Simulation summary

LDA predicts that Tl2Ga2S3Te [P3m1] (at 1 GPa) has a cell volume per atom of 24.7 Å^3/atom.
r2SCAN gives TaNb2Ru2N5 [P3m1, no. 156] a cell volume per atom of 10.6 Å^3/atom.
PET-OMAD-S (machine-learned potential) gives RbBaHgAs [F-43m] a cell volume per atom of 32.3 Å^3/atom.
MACE-MPA-0 (machine-learned potential) gives ilmenite CdSnO3 [R-3, no. 148] (under uniaxial strain of +1.5% in the [11-20] direction) a cell volume per atom of 13.6 Å^3/atom.
r2SCAN predicts that In6P4SbAs [Cm, no. 8] has a cell volume per atom of 27.7 Å^3/atom.
PBEsol gives Y2In2Se3S3 [P1, no. 1] a cell volume per atom of 25.2 Å^3/atom.
WC gives ordered LiCl0.75Br0.25 [Pm-3m, no. 221] (+2.4% equibiaxial strain in (001)) a cell volume per atom of 17.9 Å^3/atom.
HSE06 predicts that Cu2CdSiSeTe3 [Cm, no. 8] has a cell volume per atom of 26.8 Å^3/atom.
HSE06 predicts that MgZrNi4 [F-43m, no. 216] has a cell volume per atom of 13.1 Å^3/atom.
PET-MAD-S 1.6 (machine-learned potential) gives ordered Sc0.2In0.8N [I4/m, no. 87] a cell volume per atom of 12.3 Å^3/atom.
AM05 gives Be4Se3O [P-43m] a cell volume per atom of 14.0 Å^3/atom.
Experimentally, BaZrO3 (Pm-3m) has a volume of 14.73 Å³/atom (diffraction). SevenNet-l3i5+D3(BJ) (machine-learned potential) gives BaZrO3 [I4/mcm] a cell volume per atom of 15.1 Å^3/atom.
LDA predicts that In3AlAs3Sb [Pmm2] (at 2 GPa) has a cell volume per atom of 26.7 Å^3/atom.
LDA predicts that RbNaH2I4 [I222] has a cell volume per atom of 31.6 Å^3/atom.
r2SCAN+SOC predicts that MoSnO4 [P2_13, no. 198] (+1.5% equibiaxial strain in (001)) has a cell volume per atom of 16.8 Å^3/atom.
optB86b-vdW predicts that FrCsAt2 [P4/mmm, no. 123] (-1.6% equibiaxial strain in (001)) has a cell volume per atom of 49.8 Å^3/atom.
When unstrained AgZnPO4 (P21/c) is measured, the volume is 14.08 Å³/atom (296 K, diffraction). PBEsol+U predicts that AgZnPO4 [I-4, no. 82] (-1.6% equibiaxial strain in (001)) has a cell volume per atom of 14.0 Å^3/atom.
r2SCAN predicts that CsBiSeS [Cm, no. 8] has a cell volume per atom of 32.6 Å^3/atom.
Experimentally, YAlSi (Cmcm) has a volume of 19.57 Å³/atom (diffraction). PBEsol predicts that YAlSi [Cmcm] has a cell volume per atom of 21.1 Å^3/atom.
PET-MAD-S 1.6 (machine-learned potential) gives Si3C [P6_3mc, no. 186] a cell volume per atom of 14.6 Å^3/atom.
PBEsol predicts that Cs2Pd2PtSe4 [Fmmm, no. 69] has a cell volume per atom of 28.4 Å^3/atom.
r2SCAN gives MgZnCd2Se4 [Cm, no. 8] a cell volume per atom of 26.6 Å^3/atom.
Experiment gives unstrained BiNbO4 (P-1) a volume of 13.55 Å³/atom (diffraction). PBEsol predicts that BiNbO4 [C2/c] (+1% biaxial strain in the (001) plane) has a cell volume per atom of 13.1 Å^3/atom.
r2SCAN gives Hf2RuN3 [Immm, no. 71] a cell volume per atom of 11.1 Å^3/atom.
HSE06 gives TaWN [P4/nmm, no. 129] a cell volume per atom of 12.3 Å^3/atom.
LDA predicts that SrZn2P2 [P-3m1, no. 164] has a cell volume per atom of 19.2 Å^3/atom.
When ScOBr (Pmmn) is measured, the volume is 20.36 Å³/atom (293 K, diffraction). r2SCAN+D3(BJ) gives ScOBr [Imma] a cell volume per atom of 20.4 Å^3/atom.
HSE06 predicts that ZnInAsTe [R3m, no. 160] has a cell volume per atom of 28.8 Å^3/atom.
HSE06+D3 predicts that ZrAs2O6F2 [P-3m1, no. 164] has a cell volume per atom of 15.5 Å^3/atom.
LAK gives Mn2N [P63/mmc] a cell volume per atom of 8.9 Å^3/atom.
HSE06 predicts that Ta5Rh [P4/mmm, no. 123] (+1% equibiaxial strain in (001)) has a cell volume per atom of 17.4 Å^3/atom.
r2SCAN+rVV10 predicts that GeZr2S3Se3 [P3m1, no. 156] (+1.5% equibiaxial strain in (10-10)) has a cell volume per atom of 23.7 Å^3/atom.